Experiment gives CaZn2N2 (P-3m1) a = 3.464, c = 6.01 Å (powder X-ray diffraction). When CaZn₂N₂ (space group P3̄m1) is calculated with AM05, the lattice constant a is 3.426 Å and the lattice constant c is 5.944 Å.

We ran BLYP on EuIrGe₃ (space group I4mm) and found that its isotropic shear modulus is 31.9 GPa, its isotropic Young's modulus is 83.7 GPa, its isotropic Poisson's ratio is 0.310, its elastic constant C11 is 128 GPa, its elastic constant C12 is 37.8 GPa and its elastic constant C13 is 50.9 GPa.

We ran revPBE+D3 on BaFeSi₄O₁₀ (space group P4/ncc) (remark: D3 may have made this false) and found that its spin moment of Fe is 3.33 μB.

In experiments on Cd12Ge17B8O58 (P-4), a = 14.928, c = 4.697 Å (293 K, diffraction). We ran r2SCAN+rVV10 on Cd₁₂Ge₁₇B₈O₅₈ (space group P4̄) and found that its lattice constant a is 14.915 Å and its lattice constant c is 4.689 Å.

In the lab, Cs2ZnSn3Se8 (P212121) shows a band gap of 2.12 eV (orthorhombic). We ran PBE0 on Cs₂ZnSn₃Se₈ (space group P2₁2₁2₁) (remark: it relaxed far from the starting structure) and found that its calculated band gap is 3.0 eV.

In experiments on ZrCl3 (P63/mcm), a = 6.36 Å (β-TiCl3 type, X-ray diffraction). We ran BEEF-vdW on ZrCl₃ (space group P6₃/mcm) and found that its lattice constant a is 6.683 Å and its lattice constant c is 6.092 Å.

We ran an optimally tuned hybrid with spin-orbit coupling on AgTaO₃ (space group R3c) (r2SCAN-optimized structure) and found that its calculated band gap is 4.6 eV.

Experimentally, Cu2CdGeS4 (Pmn21) has a volume of 19.85 Å³/atom (diffraction). We ran r2SCAN+D3 on wurtzite-stannite Cu₂CdGeS₄ (space group Pmn2₁) and found that its volume is 19 Å³ per atom.

When Tl3AsSe3 (space group R3m) is calculated with r2SCAN, corrected for spin-orbit coupling, the formation energy is -0.3 eV per atom.

Experimentally, CdCl2 (R-3m) has a formation enthalpy of -391.5 kJ/mol, or -1.353 eV/atom (C19, 298.15 K). When CdCl₂ (space group R3̄m) is calculated with BEEF-vdW, the formation energy is -1.2 eV per atom.

In experiments on PbVO3Cl (Pnma), the band gap is 2.25 eV (powder, diffuse reflectance). We ran HISS on PbVO₃Cl (space group Pnma) (based on the r²SCAN-rVV10 crystal structure) and found that its calculated least direct gap is 3.78 eV.

When LuCoC₂ (space group Amm2) is calculated with B3LYP, the magnetic moment is 0.0 μB per atom.

Experimentally, ZnO (P63mc) has a highest zone-centre phonon of 551.7 cm⁻¹ (single crystal, 10 K, inelastic neutron scattering). We ran r2SCAN+rVV10 on wurtzite ZnO (space group P6₃mc) (remark: without LO-TO splitting) and found that its highest zone-center phonon is 549 cm⁻¹.

When vacancy-ordered double perovskite Cs₂SnI₆ (based on the r²SCAN-rVV10 crystal structure) is calculated with mBJ, the calculated least direct gap is 0.65 eV.

When Ti3SiC2 (space group P63/mmc) is calculated with PBEsol, the elastic constant C33 is 372 GPa, the elastic constant C44 is 164 GPa and the elastic constant C66 is 146 GPa.

In experiments on PdSe2 (Pbca), a = 5.72, b = 5.8, c = 7.67 Å (diffraction, on the paper's own axes). When orthorhombic PdSe₂ is calculated with vdW-DF2, the lattice constant a is 6.002 Å, the lattice constant b is 6.147 Å and the lattice constant c is 8.413 Å.

We ran vdW-DF3-opt2 on goslarite (ZnSO₄·7H₂O) and found that its bulk modulus is 29 GPa.

Experimentally, NaVO3 (C2/c) has a formation enthalpy of -1145 kJ/mol, or -2.373 eV/atom (monoclinic, 298 K). When alpha-NaVO3 (space group C2/c) (on the r2SCAN structure) is calculated with RPA, the formation energy is -2.4 eV per atom.

In the lab, Fe3Al2Si4 (Cmcm) shows a volume of 12.81 Å³/atom (293 K, diffraction). When Fe₃Al₂Si₄ (space group Cmcm) is calculated with r2SCAN0, the volume is 13 Å³ per atom.

We ran PBEsol on NbCo₃ (space group P6₃mc) and found that its volume is 12 Å³ per atom.

In the lab, Ni2Mo3O8 (P63mc) shows a band gap of 1.7 eV (polar hexagonal A2Mo3O8 (kamiokite type), single crystal, optical transmittance). When Ni₂Mo₃O₈ (space group P6₃mc) (r2SCAN+U relaxed structure) is calculated with r2SCAN0, the calculated band gap is 3.7 eV.

As measured, BiSBr (Pnma) has a formation enthalpy of -168 kJ/mol (give or take 0.02, at 298 K, from decomposition pressures). When demicheleite-(Br) (BiSBr) (space group Pnma) is calculated with r2SCANh, the formation energy is -0.6 eV per atom.

When EuF2 (Fm-3m) is measured, the zone-centre LO phonon is 347 cm⁻¹ (fluorite, 298 K). We ran AM05 on EuF₂ (space group Fm3̄m) (remark: the same as its TO mode, since it is a metal in this method) and found that its LO phonon at Γ is 161 cm⁻¹.

We ran BEEF-vdW on famatinite-type Cu₃SbSe₄ and found that its bulk modulus is 53 GPa.

In the lab, Mg3Bi2 (P-3m1) shows a shear modulus of 13.4 GPa (resonant ultrasound spectroscopy) and a Young's modulus of 36 GPa (by resonant ultrasound spectroscopy). We ran LAK on alpha-Mg₃Bi₂ (space group P3̄m1) and found that its isotropic shear modulus is 13.9 GPa, its isotropic Young's modulus is 36.8 GPa, its isotropic Poisson's ratio is 0.326, its elastic constant C11 is 61.9 GPa, its elastic constant C12 is 29.5 GPa and its elastic constant C13 is 16.1 GPa.

We ran HSE06 on cubic CoSe₂ and found that its magnetic moment is 0.3 μB per atom.

In the lab, AlO(OH) (Pmn21) shows a = 2.83 Å (single crystal, 295 K, single-crystal X-ray diffraction, on the paper's own axes). We ran BLYP on δ-AlO(OH) (space group Pmn2₁) and found that its lattice constant a is 2.872 Å, its lattice constant b is 4.336 Å and its lattice constant c is 4.842 Å.

Experiment gives TmAs (Fm-3m) a volume of 23.28 Å³/atom (diffraction). When rock-salt TmAs (space group Fm-3m) is calculated with optB86b-vdW, the volume is 23 Å³ per atom.

We ran r2SCAN+rVV10, with HSE06's ε∞ on CoBr2 (space group P-3m1) and found that its static dielectric constant is 6.

In the lab, Pb4(BO3)2(SO4) (P21/c) shows a band gap of 4.03 eV (monoclinic). When Pb4(BO3)2(SO4) (space group P21/c) (on the r2SCAN structure) is calculated with G₀W₀@PBE, the calculated band gap is 4.8 eV.

Measurements on Ni2ZrSn (Fm-3m) find a volume of 15.38 Å³/atom (diffraction). We ran LDA on L21 Ni₂ZrSn and found that its volume is 15 Å³ per atom.

Experimentally, BaTi4O9 (Pmmn) has a = 3.797, b = 14.532, c = 6.294 Å (X-ray powder diffraction, on the paper's own axes). When BaTi4O9 (space group Pmmn) is calculated with B3LYP, the lattice constant a is 3.794 Å, the lattice constant b is 14.686 Å and the lattice constant c is 6.384 Å.